Calculated properties

Task: estimate the r2SCAN-L result for orthorhombic GaLaO₃ (Pnma) (remark: doubtful: the cell isn't fully relaxed).
Answer: volume 11.9 Å³/atom
Experiment gives it a volume of 11.78 Å³/atom (diffraction).

Task: estimate the r2SCAN+D3(BJ)-ATM result for trigonal Sn₃GeS₂Se₆ (P3m1).
Answer: volume 24.9 Å³/atom

Q: What does GGA-PBEsol give for monoclinic Nb₄Ti (C2/m)?
A: The density of states within about 0.2 eV of the Fermi level is 1.496 states/eV per atom.

Task: estimate the PET-OMat-S (machine-learned potential) result for trigonal AgCo₂Ru (P3m1) (at 3 GPa).
Answer: lowest optical phonon at the zone centre (negative if imaginary) 65.74 cm⁻¹

Task: estimate the TPSS result for Mg3BeAs2O (P4/mmm).
Answer: energy of formation -0.77 eV/atom

Task: estimate the GGA-PBEsol result for hexagonal PdBaTe (P6̄m2).
Answer: bulk modulus 58 GPa

Q: What does HSE give for wurtz-stannite CdCu₂SiSe₄?
A: The lowest optical phonon at the zone centre (negative if imaginary) is 43.39 cm⁻¹.

Task: estimate the LDA result for tetragonal CoFeS₂ (P4̄m2).
Answer: density of states within about 0.4 eV of the Fermi level 0.508 states/eV per atom and energy of mixing from FeS and CoS in the P4/nmm structure -45.75 meV/atom

Task: estimate the MACE-MPA-0 (machine-learned potential) result for hexagonal Ti₆Ge₂Si (P6̄2m) (remark: without LO-TO splitting).
Answer: top optical phonon 434 cm-1

Task: estimate the PET-OMat-S (machine-learned potential) result for tetragonal GaCr₂ (I4/mmm).
Answer: lowest optical phonon at the zone centre (negative if imaginary) 197.9 cm⁻¹

Q: What does PET-MAD-S 1.6 (machine-learned potential) give for In3GaP3Sb (Pm) (remark: without LO-TO splitting)?
A: The top optical phonon is 322 cm-1.

Q: What does HSE give for cubic VAu₃Te₄ (P4̄3m) (on the lattice of Ag3VTe4) (remark: without LO-TO splitting)?
A: The top optical phonon is 256 cm-1.